Q: What does PET-OMat-S (machine-learned potential) give for delafossite CoPdO2 in R-3m, rhombohedral?
A: The average volume per atom is 10.5 Å^3/atom.

Q: What does DFT-LDA give for tetragonal AlGaCu in P4/nmm, tetragonal?
A: The average volume per atom is 15.3 Å^3/atom.

Q: What does PET-OMAD-S (machine-learned potential) give for Li2GeMoN4 in I-4?
A: The average volume per atom is 11.8 Å^3/atom.

Task: estimate the DFT (PBEsol) result for rhombohedral V2Mg3O8 in R-3m, rhombohedral.
Answer: average volume per atom 11.0 Å^3/atom

Task: estimate the MACE-MPA-0 (machine-learned potential) result for monoclinic LaAcK2Te4 in P2/m, monoclinic.
Answer: average volume per atom 41.1 Å^3/atom

Q: What does DFT-LDA give for tetragonal AgCd in P4/nmm, tetragonal?
A: The average volume per atom is 17.7 Å^3/atom.
As measured, AgCd (Pm-3m) has a volume of 18.46 Å³/atom (diffraction).

Q: What does HSE06 hybrid DFT give for cubic AlCuAuHf in F-43m, cubic?
A: The average volume per atom is 16.5 Å^3/atom.

Q: What does MACE-MPA-0 (machine-learned potential) give for tetragonal PdNaCsH2 in I4mm, tetragonal?
A: The average volume per atom is 22.8 Å^3/atom.

Q: What does WC give for rhombohedral GaPtSrBa in R3m, rhombohedral?
A: The average volume per atom is 34.7 Å^3/atom.

Q: What does PET-MAD-S 1.6 (machine-learned potential) give for rhombohedral Ca2RbO6At in R-3, rhombohedral?
A: The average volume per atom is 17.0 Å^3/atom.

Task: estimate the DFT-LDA result for ZnSb2 in Pna21.
Answer: average volume per atom 29.8 Å^3/atom

Q: What does MS1 give for orthorhombic Hg3STe2 in Imm2, orthorhombic?
A: The average volume per atom is 31.7 Å^3/atom.

Task: estimate the PET-OMAD-S (machine-learned potential) result for MgHgGe2As4 in I-4 (-1.2% uniaxial strain along [001]).
Answer: average volume per atom 24.7 Å^3/atom

Q: What does HSEsol give for tetragonal CuIrCa2C in P4/mmm, tetragonal?
A: The average volume per atom is 19.3 Å^3/atom.

Task: estimate the PET-OMat-S+D3(BJ) (machine-learned potential) result for 1T-HfSe2 in P-3m1, trigonal (under biaxial strain of +0.75% in the (0001) plane).
Answer: average volume per atom 24.5 Å^3/atom

Q: What does HSE03 give for MnFe7 in Fm-3m?
A: The average volume per atom is 13.2 Å^3/atom.

Task: estimate the HSE06 hybrid DFT result for rhombohedral Ge3Si11 in R3m, rhombohedral.
Answer: average volume per atom 20.6 Å^3/atom

Task: estimate the N12 result for tetragonal ZnZr2Mg2 in I4/mmm, tetragonal.
Answer: average volume per atom 20.0 Å^3/atom

Task: estimate the HSE06 hybrid DFT result for monoclinic Si2SnGe in Cc, monoclinic.
Answer: average volume per atom 23.9 Å^3/atom

Task: estimate the r2SCAN meta-GGA result for rhombohedral HgCd4SSe4 in R3m, rhombohedral (under biaxial strain of +0.8% in the (0001) plane).
Answer: average volume per atom 28.5 Å^3/atom

Task: estimate the r2SCAN meta-GGA result for orthorhombic Zn3Au3Mg2 in Amm2, orthorhombic.
Answer: average volume per atom 16.7 Å^3/atom

Task: estimate the DFT (PBEsol) result for orthorhombic GaZn2AgBa in Imm2, orthorhombic (1 GPa).
Answer: average volume per atom 21.4 Å^3/atom

Q: What does DFT-LDA give for rhombohedral Te2Se in R3m, rhombohedral (0.5 GPa)?
A: The average volume per atom is 28.3 Å^3/atom.

Task: estimate the r²SCAN+D4 result for rhombohedral Zn3Cd2S2Se3 in R3m, rhombohedral (under biaxial strain of +2% in the (11-20) plane).
Answer: average volume per atom 24.0 Å^3/atom

Task: estimate the DFT (PBEsol) result for cubic Cu3SbS4 in P-43m, cubic (under uniaxial strain of +1.2% in the [111] direction).
Answer: average volume per atom 19.0 Å^3/atom
Measurements on unstrained Cu3SbS4 (I-42m) find a volume of 19.49 Å³/atom (diffraction).

Task: estimate the PET-MAD-S 1.6+D3(BJ) (machine-learned potential) result for trigonal Ga3AlS4F4 in P3m1, trigonal.
Answer: average volume per atom 19.0 Å^3/atom

Q: What does PET-OMat-S (machine-learned potential) give for monoclinic KCN in Cc, monoclinic?
A: The average volume per atom is 23.9 Å^3/atom.

Task: estimate the r²SCAN+rVV10 result for V2Co3Al in P4/mmm.
Answer: average volume per atom 11.8 Å^3/atom

Task: estimate the PET-OMat-S (machine-learned potential) result for tetragonal Ga5CuHf in P4/mmm, tetragonal.
Answer: average volume per atom 17.1 Å^3/atom

Task: estimate the HSE06 hybrid DFT result for rhombohedral RhAgS2 in R-3m, rhombohedral.
Answer: average volume per atom 19.3 Å^3/atom

Q: What does DFT (PBEsol) give for TiMoSi in Ima2?
A: The average volume per atom is 14.5 Å^3/atom.

Q: What does HSE06 hybrid DFT give for tetragonal TiSn2O4 in P42/mbc, tetragonal?
A: The average volume per atom is 15.4 Å^3/atom.